Task: estimate the r2SCAN+U result for rhombohedral MoInO3 [R3c, no. 161].
Answer: modulus of rigidity (G) 69 GPa and Young's modulus 185 GPa

Task: estimate the r²SCAN result for monoclinic AlLaSr [P21/m, no. 11].
Answer: ΔEf -0.29 eV/atom

Experimentally, FeNdO3 (perovskite, Pnma) has a density of 7.007 g/cm³ (from unit-cell volume).
Task: estimate the r2SCAN+U result for rhombohedral FeNdO3 [R-3c, no. 167].
Answer: mass per unit volume 6.96 g/cc and decomposition energy ΔEd (compound minus competing phases) 24 meV atom⁻¹

Q: What does r²SCAN give for the (111) facet of double perovskite TiMgNd2O6?
A: The E_surf is 1.34 J/m².

Q: What does r2SCAN+U give for spherocobaltite (CoCO3)?
A: The net magnetic moment μ is 0.00 Bohr magnetons per atom.

Q: What does r2SCAN+rVV10 give for NiAgZnBi2 [Cm]?
A: The average volume per atom is 20.8 A^3/atom.

Task: estimate the r2SCAN+U result for LaNiInRuO6 [P-1].
Answer: mass per unit volume 7.22 g/cc

Task: estimate the r²SCAN result for the (100) surface of W4Tc [P42/mmc].
Answer: E_surf 3.41 J/m²

Task: estimate the r²SCAN result for orthorhombic Ru3B4 [Immm, no. 71].
Answer: mass per unit volume 8.93 g/cc, decomposition energy ΔEd (compound minus competing phases) 253 meV atom⁻¹, cohesive energy 6.34 eV/atom and density of states at the Fermi level 0.36 per eV per atom

Q: What does r2SCAN+U give for tetragonal FeZn3O4 [P4/mmm, no. 123]?
A: The average volume per atom is 9.9 A^3/atom.

Task: estimate the r²SCAN result for tetragonal ZnCr3N [P-4m2, no. 115].
Answer: average volume per atom 12.5 A^3/atom

Q: What does r²SCAN give for rhombohedral CdK4Cs2P2Te [R-3m, no. 166]?
A: The net magnetic moment μ is 0.00 Bohr magnetons per atom.

Q: What does r²SCAN give for orthorhombic GeMo2N4 [Aea2, no. 41]?
A: The mass per unit volume is 6.63 g/cc and the cohesive energy is 5.22 eV/atom.

Q: What does r2SCAN+rVV10 give for In2GeSe5 [C2221]?
A: The average volume per atom is 28.3 A^3/atom.

Q: What does r²SCAN give for the (111) surface of Be4Ga2Ge3SiN10 [C2] (remark: may be polar)?
A: The E_surf is 2.54 J/m².

Task: estimate the r2SCAN+U result for orthorhombic ZrNiO3 [Pnma, no. 62].
Answer: ΔEf -2.72 eV/atom

Task: estimate the r²SCAN result for monoclinic V2InO6 [P21/m, no. 11].
Answer: calculated direct gap Eg^dir 0.16 eV and calculated band gap in the presence of spin-orbit coupling 0.15 eV

Q: What does r²SCAN give for hexagonal MoV2Ti3B12 [P6/mmm, no. 191]?
A: The ΔEf is -0.86 eV/atom.

Q: What does r²SCAN give for tetragonal ScSrO [P4/nmm, no. 129]?
A: The ΔEf is -2.01 eV/atom.

Task: estimate the r²SCAN result for orthorhombic Zr2HfN4 [Pnma, no. 62].
Answer: mass per unit volume 8.06 g/cc, decomposition energy ΔEd (compound minus competing phases) 12 meV atom⁻¹ and cohesive energy 7.09 eV/atom

Task: estimate the r²SCAN result for triclinic Al4O5 [P-1, no. 2].
Answer: mass per unit volume 3.50 g/cc, decomposition energy ΔEd (compound minus competing phases) 61 meV atom⁻¹, cohesive energy 6.18 eV/atom and density of states at the Fermi level 0.02 per eV per atom

In experiments on LuFeO3 (P63cm), the ordered moment is 2.84 μB (for Fe, 6 K, neutron diffraction). In experiments on LuFeO3 (Pnma), the saturation magnetisation is 0.0119 T (orthoferrite, weak net moment).
Task: estimate the r2SCAN+U result for LuFeO3 [P63cm].
Answer: maximum local magnetic moment 3.86 Bohr magnetons, saturation magnetisation μ_0M_s 0.00 T and energy of the lowest non-ferromagnetic order relative to the ferromagnetic state -144 meV per magnetic atom

Task: estimate the r²SCAN result for tetragonal AlZn2CuNi3Ta [P4/nmm, no. 129].
Answer: average volume per atom 12.6 A^3/atom

Q: What does r²SCAN give for monoclinic Sn2CoMnY2 [P21/m, no. 11]?
A: The ΔEf is -0.54 eV/atom.

Task: estimate the r2SCAN+rVV10 result for LaCuSiTe4 [I222].
Answer: mass per unit volume 5.94 g/cc, decomposition energy ΔEd (compound minus competing phases) 79 meV atom⁻¹, cohesive energy 4.00 eV/atom and density of states at the Fermi level 0.02 per eV per atom

Q: What does r2SCAN+U give for hexagonal HfCuO3 [P63/mmc, no. 194]?
A: The compression modulus is 221 GPa.

Task: estimate the r²SCAN result for orthorhombic Fe2BiLaO6 [Pmc21, no. 26].
Answer: maximum local magnetic moment 3.80 Bohr magnetons, saturation magnetisation μ_0M_s 0.00 T and energy of the lowest non-ferromagnetic order relative to the ferromagnetic state -284 meV per magnetic atom

Q: What does r²SCAN give for tetragonal Tl2BeGeSb4 [I-4, no. 82]?
A: The net magnetic moment μ is 0.00 Bohr magnetons per atom.

Q: What does r²SCAN give for monoclinic CoBa4S5 [P21/m, no. 11]?
A: The maximum local magnetic moment is 2.20 Bohr magnetons, the saturation magnetisation μ_0M_s is 0.00 T and the energy of the lowest non-ferromagnetic order relative to the ferromagnetic state is -125 meV per magnetic atom.

Q: What does r2SCAN+U give for monoclinic CoNiYO4 [P21/m, no. 11]?
A: The calculated band gap is 2.51 eV.

Q: What does r2SCAN+DMFT at 600 K with a fixed double counting give for CrTiN [P4/nmm] (double counting: fixed, bands: r2scan, kelvin: 600)?
A: The magnetic-ion share of the DMFT DOS at the gap edge where that share is smaller (0 if gapless or if a wide band sets the gap) is 0.00 %.

Task: estimate the r²SCAN result for MgAl6Nb6O18 [R-3].
Answer: average volume per atom 11.2 A^3/atom